HfGa2 in Cmcm; r²SCAN; electronic density of states near the Fermi level (within about 0.2 eV) 0.462 states/eV per atom
IrVO4 in Cmmm, #65; revTPSS; electronic density of states near the Fermi level (within about 0.4 eV) 0.517 states/eV per atom; spin polarization near the Fermi level 41.78 %; maximum local spin moment 0.848 μB
Ba2TcH7 in Cm, +2.25% shear strain between [001] and [010]; r²SCAN; softest optical mode frequency at q = 0 (negative if unstable) 47.14 cm^-1
AgRh2Y3 in P4/mmm, #123, -1.5% (001) biaxial strain; GGA-PBEsol; ⟨σ_∥⟩ (tension positive) -2.279 GPa
RuAl2 in Cmcm; PET-OMAD-S (machine-learned potential); elastic Debye temperature θ_D 541.8 K [measured: RuAl2 (orthorhombic TiSi2 type, Fddd): Debye temperature = 520 K (ceramic, from elastic constants, ultrasonic pulse echo)]
ZnBaO2 in P3121, #152; HSE06; V/N 16.8 Å^3/atom [measured: volume = 16.84 Å³/atom (diffraction)]
AlB4N5 in I-4, #82, (001) in-plane biaxial strain of +4.5%, no out-of-plane cell relaxation; rSCAN; energy relative to the unstrained structure 62.25 meV/atom; ⟨σ_∥⟩ (tension positive) 30.68 GPa
Al2Ga2InSb5 in Cm, #8; GGA-PBEsol; V/N 29.9 Å^3/atom
ZnLi7 in Fm-3m, #225; r²SCAN; V/N 18.2 Å^3/atom
Lu4N2S2Se in C2/m; HSE06; ρ 7.818 g/cm3; mean NN distance 2.323 Å; cell length a 12.70 Å; b-axis length 3.757 Å; unit-cell edge length c 9.799 Å; conventional unit-cell parameter β 127.7 deg
Ge3C in P63mc, #186; r²SCAN; phonon-limited in-plane resistivity ρ_ab at 300 K 47.17 micro-ohm cm; c-axis electron-phonon resistivity at 300 K 199.6 micro-ohm cm; EPC constant λ 0.326; electronic mean free path ℓ at 300 K 7.905 nm
ZnHgBe2Te4 in P3m1, #156; GGA-PBEsol (remark: doubtful); relative permittivity ε_r (electronic contribution, averaged over directions) 9.309; directionally averaged long-wavelength refractive index 3.051
ZnSe, +1.5% strain applied along the [111] axis; HSE06; computed E_g 2.36 eV [measured: unstrained ZnSe (F-43m): band gap = 2.82 eV]
Pt2PdFe in P4/mmm, #123, uniaxial ε_[110] = +1.5%, ε_⊥ = 0; r²SCAN (remark: without LO-TO splitting); highest phonon wavenumber at q = 0 (without LO–TO splitting) 209 cm^-1
scheelite NbLuO4, +0.5% (001) biaxial strain; r²SCAN; total (electronic + ionic) dielectric constant 20.3 [measured: unstrained NbLuO4 (C2/c): static permittivity = 17.4 (ceramic, microwave frequency (GHz))]
Bi6Ga5In in P3m1, #156, at a pressure of 4 GPa; r²SCAN; cell length a 4.430 Å; unit-cell edge length c 21.59 Å; ρ 7.771 g/cm3; mean NN distance 2.691 Å; shortest Bi–X distance (X in the first shell) 2.672 Å; longest Bi bond length in the first coordination shell 2.833 Å
HfTi3CN3 in I4mm, #107; GGA-PBEsol; electrical resistivity at 300 K 17.9 micro-ohm cm
HfZr2S6 in P-31m; LDA; V/N 20.6 Å^3/atom
SnCdSeO6 in P312, #149; LDA+U; hole eff. mass (directional harmonic avg.) 1.237 m₀; VRH shear modulus G 53.82 GPa; Young's modulus (Voigt–Reuss–Hill average) 143.1 GPa; elastic stiffness c11 292.9 GPa; elastic stiffness c12 155.1 GPa
B7P2Bi3Sb2 in R3m, #160, at a pressure of 2.5 GPa; SevenNet-l3i5 (machine-learned potential); softest optical mode frequency at q = 0 (negative if unstable) 37.23 cm^-1
Zr2HfSe3Te3 in P31m, #157; LDA; E_form -1.10 eV/atom
Pd2NbTi in P4/mmm, #123; HSE06; V/N 15.6 Å^3/atom
AlCd2NaSe4 in I-4, #82, at a pressure of 2 GPa; GGA-PBEsol; total (electronic + ionic) dielectric constant 8.8
In6PSb3As2 in C2; GGA-PBEsol; V/N 30.7 Å^3/atom